Calculated properties

1. Ti<sub>2</sub>ZrN<sub>3</sub>I<sub>3</sub> [Pmm2, No. 25]: GGA-PBE density 4.51 g/cm³, energy above competing phases 42 meV/atom, cohesive energy 5.29 eV/atom
2. thallium difluorophosphate [P-1, No. 2], start: r²SCAN: GW (G0W0@r2SCAN) calculated band gap 7.25 eV
3. Sc<sub>4</sub>AuCu<sub>3</sub>O<sub>12</sub> [Pm, No. 6]: r2SCAN meta-GGA density 5.70 g/cm³, energy above competing phases 80 meV/atom, cohesive energy 5.37 eV/atom
4. clogauite-12H (Bi<sub>4</sub>PbTe<sub>4</sub>S<sub>3</sub>): optB86b-vdW magnetic moment 0.00 μB per atom
5. Ni<sub>3</sub>Mo<sub>2</sub>Si [P6<sub>3</sub>/mmc, No. 194]: GGA-PBE density 8.93 g/cm³, energy above competing phases -33 meV/atom, cohesive energy 5.58 eV/atom, states at Fermi level 1.08 per eV per atom
6. CuCsSe [R-3c, No. 167]: r2SCAN+rVV10 magnetic moment 0.00 μB per atom
7. MoCrGa<sub>2</sub>O<sub>6</sub> [R3, No. 146], transition: Néel: r2SCAN linear response, Monte Carlo Néel temperature by linear response 375 K
8. Ac2AlMoO6 [Fm-3m, #225]: r2SCAN meta-GGA formation energy -3.16 eV per atom
9. Bi<sub>2</sub>Ni<sub>3</sub>Te<sub>2</sub> [R-3c, No. 167]: r2SCAN meta-GGA magnetic moment 0.00 μB per atom
10. Sn<sub>2</sub>Rh<sub>2</sub>La [P4/nmm, No. 129]: GGA-PBE volume 22.2 Å³ per atom
11. scandium(III) selenide [Fddd, No. 70]: r2SCAN meta-GGA density 4.48 g/cm³, cohesive energy 5.10 eV/atom; vs experimental value: density = 4.55 g/cm³ (Sc2S3 type, orthorhombic, 298 K), cohesive energy = 4.91 eV per atom (heats of formation)
12. Tl<sub>4</sub>SmLi<sub>3</sub> [P4/mmm, No. 123]: r2SCAN meta-GGA (remark: 4f moments left out) magnetic moment 0.00 μB per atom
13. EuH2 [Pnma]: r2SCAN meta-GGA volume 13.4 Å³ per atom; vs experimental value: volume = 14.20 Å³/atom (diffraction)
14. Cu<sub>2</sub>Co<sub>3</sub>Th [R3m, No. 160]: r2SCAN meta-GGA magnetic moment 0.00 μB per atom
15. Ni<sub>2</sub>FeTi [P4/mmm, No. 123], kelvin: 600: PBEsol+DMFT at 600 K magnetic ions' share of the states at the poorer edge of the gap by DMFT, taken as 0 if there is no gap or a wide band sets it 0.0 %
16. sodium hexafluorophosphate [Cmc2<sub>1</sub>, No. 36]: r2SCAN meta-GGA magnetic moment 0.00 μB per atom
17. BaPdPb6 [I4/m]: r2SCAN meta-GGA volume 32.2 Å³ per atom
18. cerium oxychloride [P4/nmm, No. 129]: r2SCAN meta-GGA largest atomic moment 0.94 μB
19. CdAsO<sub>2</sub>F [P1, No. 1]: HSE06+D3 volume 14.7 Å³ per atom
20. CuFeVS4 [P-42c], transition: Néel: r2SCAN fit to orders, Monte Carlo Néel temperature by the fit to orders 65 K
21. RbAuBr3 [C2/m]: PBE0 volume 37.1 Å³ per atom; vs experimental value: volume = 33.93 Å³/atom (diffraction)
22. W<sub>2</sub>YRbO<sub>8</sub> [P4/nnc, No. 126]: an optimally tuned hybrid (PBE-based) tuned share of exact exchange at short range 25.7 %, spread of the Wannier function that it's tuned on 1.06 Å²
23. SiOS [P2<sub>1</sub>2<sub>1</sub>2<sub>1</sub>, No. 19]: r2SCAN meta-GGA formation energy -1.80 eV per atom
24. half-Heusler MgNaP: HSEsol magnetic moment 0.00 μB per atom
25. Cu<sub>4</sub>NaAs<sub>2</sub> [R-3m, No. 166]: r2SCAN meta-GGA density 6.26 g/cm³, energy above competing phases 2 meV/atom, cohesive energy 3.39 eV/atom, states at Fermi level 0.28 per eV per atom
26. NbNiPd [Imm2]: r2SCAN meta-GGA bulk modulus 211 GPa
27. WHfY<sub>2</sub>O<sub>8</sub> [C2, No. 5]: r2SCAN meta-GGA density 7.48 g/cm³, energy above competing phases 29 meV/atom, cohesive energy 7.19 eV/atom
28. CuAcSrH<sub>6</sub> [I4mm, No. 107]: r2SCANh calculated band gap 1.22 eV
29. NaBaP [P63/mmc]: HSEsol calculated least direct gap 1.42 eV, density 3.84 g/cm³
30. MnSrCl<sub>5</sub> [Pmmm, No. 47]: r2SCAN+U density 2.33 g/cm³, energy above competing phases 127 meV/atom
31. NaFeS2 [I-42d], transition: Néel: r2SCAN fit to orders, Monte Carlo Néel temperature by the fit to orders 1130 K
32. TeO3 [R32]: GGA-PBE volume 13.5 Å³ per atom; vs experimental value: TeO3 (R-3c): volume = 11.27 Å³/atom (diffraction)